DFT results

Ta3VRu2 intermetallic (space group Cmmm, orthorhombic) | r²SCAN | reflectance at 450 nm: 57 % | reflectance at 550 nm: 58 % | reflectance at 633 nm: 62 % | reflectance at 650 nm: 62 %
ferroselite (iron diselenide) | r²SCAN | me* (DOS): 3.2 m_0 | conduction band effective density of states Nc at 300 K: 1.4e+20 per cm³ | CB1–CB2 separation: 0.00 eV | hole effective mass: 0.86 m_0 | hole DOS mass mdh: 1.3 m_0 | hole effective density of states (Nv) at 300 K: 3.8e+19 per cm³
C6H8MnN10O2 (space group Aea2) | HSE06 | calculated energy band gap: 4.29 eV
Sc4PtZn3 intermetallic (space group P4/mmm, tetragonal) | r²SCAN | Im ε_inter at ħω = 3 eV: 9.5 | Im ε_inter at ħω = 5 eV: 11
Zn5Al4 intermetallic (space group I4/mmm, tetragonal) | r²SCAN | G: 30.0 GPa | Young's modulus (Y): 81.0 GPa | Poisson ratio (ν): 0.35 | ρ: 5.29 g/cm3 | K: 90.7 GPa | universal elastic anisotropy index: 1.9
PtRhSbO6 (space group P-31c, trigonal) | r²SCAN shifted to the HSE06 gap | n(E ⊥ c) at 589 nm: 2.81 | refractive index for 589 nm light polarised parallel to the c-axis: 2.69
Sc2TaNbC4 (space group P2/m) | r²SCAN | Re εr at 633 nm wavelength: 3.5 | imaginary part of the dielectric function at 633 nm: 16
C14H12F3NO4 (space group P-1, triclinic) | r²SCAN+SOC | r2SCAN band gap with spin-orbit coupling: 2.53 eV
MnSiB (space group P2_1/m, monoclinic) | r²SCAN | cell volume per atom: 9.8 Å³/atom
Ti6SiSb2 (space group P-62m, hexagonal) | r²SCAN | Re εr at 633 nm wavelength: -4.6 | imaginary part of the dielectric function at 633 nm: 15
NH4K5Zn4Sn5S17 (space group I-4m2, tetragonal) | r²SCAN+rVV10 | N quadrupolar coupling constant CQ (absolute value): 0.033 MHz | position of the highest-frequency peak in the nitrogen NQR spectrum: 0.025 MHz | EFG Vzz (H): 3.14 ×10²¹ V/m² | EFG asymmetry parameter η at the H site: 0.00 | H quadrupolar coupling constant CQ (absolute value): 0.217 MHz | position of the highest-frequency peak in the hydrogen NQR spectrum: 0.163 MHz
TaPdGa intermetallic (space group I4mm, tetragonal) | r²SCAN | spectral width of the hyperbolic regime: 0.00 eV | mean imaginary dielectric constant ε₂ due to interband transitions at wavelengths of 800 to 2500 nm: 27
Hf2Ti2Nb3 intermetallic (space group R-3m, rhombohedral) | r²SCAN | calculated energy band gap: 0.00 eV
V4MnRu5 intermetallic (space group P4/mmm, tetragonal) | r²SCAN | reflectance at 450 nm: 64 % | reflectance at 550 nm: 63 % | reflectance at 633 nm: 61 % | reflectance at 650 nm: 61 %
Ta4Ru5Sn (space group P4/mmm) | r²SCAN | CIELAB lightness: 77 | redness (a*): -2 | CIELAB b*: -3 | C*ab: 3
LaCu3Fe4O12 (space group Im-3) | HSE06 | largest sphere-integrated Fe moment magnitude: 3.99 μB; vs experiment: ordered moment = 4 μB (for Fe, 50 K, neutron powder diffraction)
titanium iron boride (TiFe2B2) (space group I4/mmm, tetragonal) | r²SCAN | on-site magnetic moment m_Ti: -0.05 μB | on-site magnetic moment m_Fe: 2.02 μB | on-site magnetic moment m_B: -0.05 μB
ordered Mg2.5Zn2.5Rh (space group C2/m, monoclinic) | r²SCAN | formation energy from the elements: -0.27 eV/atom
strontium lead uranium sulfide (Sr2PbUS6) (space group R3, rhombohedral) | r²SCAN+rVV10 | calculated direct band gap: 0.67 eV | calculated band gap with SOC: 0.45 eV
Ca5Pt2In (space group I4/mcm) | r²SCAN | spectral width of the hyperbolic regime: 0.00 eV | mean imaginary dielectric constant ε₂ due to interband transitions at wavelengths of 800 to 2500 nm: 32
NaCaAlSi2O7 (space group Cmm2, orthorhombic) | HSE06 | calculated direct band gap: 6.77 eV | calculated band gap with SOC: 6.46 eV
Sc4AgGa12 intermetallic (space group Im-3m, cubic) | r²SCAN | bulk modulus: 86 GPa
MoPt9Cu2 intermetallic (space group P4/mmm, tetragonal) | r²SCAN | mean Bader atomic volume of molybdenum: 11.9 Å3 | mean Bader atomic volume of platinum: 16.0 Å3 | mean Bader atomic volume of copper: 10.1 Å3
HgSbAs (space group P3m1) | r²SCAN+rVV10 | average net Bader charge per Hg atom: -0.04 e | average net Bader charge per Sb atom: 0.40 e | average net Bader charge per As atom: -0.36 e
Mg8RuAg2 intermetallic (space group C2/m, monoclinic) | r²SCAN | cell volume per atom: 19.3 Å³/atom
LuCoSn intermetallic (space group Pnma, orthorhombic) | r²SCAN | N(EF) including spin-orbit coupling: 0.57 per eV per atom
sodium neptunium oxide (Na4NpO4) (space group C2/m, monoclinic) | r²SCAN | effective mass of electrons along the crystallographic b axis: 0.70 m_0 | electron effective mass at 10° from the a axis: 0.75 m_0 | me* at 10° from the ab-plane normal: 1.1 m_0
cerium plutonium sulfide (Ce2PuS6) (space group Immm, orthorhombic) | r²SCAN | Ce 5d orbital occupancy per atom: 2.0 | Ce 4f orbital occupancy per atom: 1.1 | occupied Ce 4f band centre relative to the VBM: -0.99 eV | Pu 6d orbital occupancy per atom: 2.3 | Pu 5f orbital occupancy per atom: 5.1 | occupied Pu 5f band centre relative to the VBM: -1.33 eV
strontium calcium rhodium oxide (SrCa2RhO5) (space group Immm, orthorhombic) | r²SCAN | me* (DOS): 6.6 m_0 | conduction band effective density of states Nc at 300 K: 4.3e+20 per cm³ | ΔE to next CB (same spin): 0.06 eV | hole effective mass: 7.5 m_0 | hole DOS mass mdh: 11 m_0 | hole effective density of states (Nv) at 300 K: 9.7e+20 per cm³
NiSeCl (space group Pmmn, orthorhombic) | r²SCAN (remark: With all its spins parallel, the crystal lies 19 meV per spin above this order in r2SCAN+rVV10, which is far less than in the model. So its spins don't follow the model, and none of these values can be relied on) | average on-site plus induced spin moment μs per Ni: 0.40 μB
InSnSbSe (space group R3m, rhombohedral) | r²SCAN+rVV10 | Sb 5s orbital occupancy per atom: 1.5 | centroid of the occupied Sb 5s PDOS (EF = 0): -9.32 eV | Sb 5p orbital occupancy per atom: 3.4 | centroid of the occupied Sb 5p PDOS (EF = 0): -2.51 eV | Se 4p orbital occupancy per atom: 4.5 | centroid of the occupied Se 4p PDOS (EF = 0): -3.16 eV
Ni3Ir2Zn2 intermetallic (space group C2/m, monoclinic) | r²SCAN | elastic constant C11: 304 GPa | elastic constant C12: 155 GPa | elastic constant C13: 125 GPa | elastic constant C22: 277 GPa | elastic constant C23: 179 GPa | elastic constant C33: 328 GPa